Simulation summary

- plumbous oxide (PbO) (Fm-3m): PET-OMAD-S (machine-learned potential) volume 17.4 Å³ per atom [experiment: PbO (P4/nmm): volume = 19.67 Å³/atom (182 K, diffraction)]
- BAl4P4As (I-4): PBEsol+D3(BJ) volume 18.4 Å³ per atom
- MoMg3O6 (R3): B1WC volume 10.3 Å³ per atom
- rhombohedral lanthanum gallium oxide: DFT-PBEsol volume 11.7 Å³ per atom [experiment: volume = 11.91 Å³/atom (diffraction)]
- Ge4Si5C3 (P3m1), -0.8% biaxial strain in the (0001) plane: DFT-PBEsol volume 15.6 Å³ per atom
- AuLuSi (P-6m2), +0.75% uniaxial strain along [0001]: PET-OMat-S (machine-learned potential) volume 19.3 Å³ per atom [experiment: unstrained AuLuSi (P-6m2): volume = 18.79 Å³/atom (diffraction)]
- AlScLu2O6 (C2/m), -3% uniaxial strain along [010]: DFT-r2SCAN volume 10.9 Å³ per atom
- CoFe7 (I4/mmm): EAM (force field) volume 11.6 Å³ per atom
- NiPd4Co3 (Pmm2), -0.5% uniaxial strain along [010]: EAM (force field) volume 13.1 Å³ per atom
- trisilver arsenate (Ag3AsO4) (R3c), -0.5% uniaxial strain along [11-20]: MACE-MPA-0 (machine-learned potential) volume 15.5 Å³ per atom [experiment: unstrained Ag3AsO4 (P-43n): volume = 14.31 Å³/atom (diffraction)]
- MgKSbBr2Cl4 (C2): PET-OMat-S (machine-learned potential) volume 32.6 Å³ per atom
- MoSeTe (Pm), -1% biaxial strain in the (001) plane: rev-vdW-DF2 volume 23.2 Å³ per atom
- BaCaTi2O6 (Cm): rigid-ion Morse (force field) (remark: doubtful) volume 12.1 Å³ per atom
- Ru2W2NbTa3 (Pmm2): DFT-PBEsol volume 16.0 Å³ per atom
- WVB2 (Amm2): PET-OMat-S (machine-learned potential) volume 9.8 Å³ per atom
- Sc5Ge3 (P63/mcm): HISS volume 19.9 Å³ per atom
- Fe5Si (P-3m1): DFT-PBEsol volume 10.7 Å³ per atom
- Na2SnBr4 (Cmmm): PET-OMat-S (machine-learned potential) volume 32.7 Å³ per atom
- DySH (P-6m2): DFT-r2SCAN volume 15.0 Å³ per atom
- changchengite (BiIrS): DFT-r2SCAN volume 19.7 Å³ per atom
- PdFe3 (Immm): DFT-PBEsol volume 12.3 Å³ per atom [experiment: PdFe3 (Pm-3m): volume = 13.91 Å³/atom (diffraction)]
- In5RhSc (P4/mmm): DFT-r2SCAN volume 21.8 Å³ per atom
- Li2SrBaSb2 (P-3m1): DFT-PBEsol volume 28.8 Å³ per atom
- Al3In4NAs6 (R3m): DFT-PBEsol volume 24.0 Å³ per atom